According to r2SCAN+rVV10, orthorhombic NiW2TiB3 (Cmcm, no. 63) has a volume per atom of 10.2 Å3/atom. According to r2SCAN, rhombohedral PaNaO3 (R-3, no. 148) has a volume per atom of 15.7 Å3/atom. At the PBE level, Ti4Ir3Al (Im-3m) shows a volume per atom of 15.4 Å3/atom. According to r2SCAN, hexagonal Ru2MoB5 (P-6m2, no. 187) has a volume per atom of 9.4 Å3/atom. According to r2SCAN+rVV10, rhombohedral NaC8 (R3m, no. 160) has a volume per atom of 10.9 Å3/atom. According to r2SCAN, Ti3Tc2Si3C (P63/mcm) has a volume per atom of 13.1 Å3/atom. At the r2SCAN level, tetragonal GaCoMg (P4/nmm, no. 129) shows a volume per atom of 15.7 Å3/atom. According to PBEsol, Th2Tc3Ga (R-3m) has a volume per atom of 18.7 Å3/atom. According to r2SCAN+rVV10, triclinic NbO3CN (P1, no. 1) has a volume per atom of 14.7 Å3/atom. According to PBEsol, orthorhombic AlMoNb2Zr2 (Ama2, no. 40) has a volume per atom of 18.5 Å3/atom. According to r2SCAN+rVV10, LiInSnSe4 (I-4) has a volume per atom of 27.3 Å3/atom. According to r2SCAN, tetragonal GaCsO2 (I-42d, no. 122) has a volume per atom of 17.8 Å3/atom. At the r2SCAN level, trigonal CdCeN2 (P3m1, no. 156) shows a volume per atom of 16.1 Å3/atom. According to r2SCAN+rVV10, orthorhombic Br3Cl (Pmmn, no. 59) has a volume per atom of 29.5 Å3/atom. At the r2SCAN level, CaCu4P2 (R-3m) shows a volume per atom of 14.7 Å3/atom. In the lab, S2Br2 (Aea2) shows a volume of 30.02 Å³/atom (diffraction). At the r2SCAN+rVV10 level, S2Br2 (Aea2) shows a volume per atom of 28.6 Å3/atom.